Fe<sub>6</sub>LiGe<sub>3</sub>Si (R3m, #160) by MACE-MPA-0 (machine-learned potential) → elastic stiffness coefficient c<sub>44</sub> 39.42 GPa
CdSiO3 (Cm) by B3LYP → calculated lowest direct band-gap energy E<sub>dir</sub> 1.575 eV [experiment: CdSiO3 (P21/c): band gap = 5.1 eV (powder, 10 K, synchrotron UV-VUV luminescence excitation edge)]
SnGeSeTe (R3m, #160), +1% [0001] uniaxial strain by DFT (LDA) → frequency of the lowest Γ-point optical mode (negative values denote imaginary frequencies) 72.15 cm⁻¹
BaFe2TiO6 (R3), +1% uniaxial strain along [0001] by HSEsol → calculated E<sub>g</sub> 3.00 eV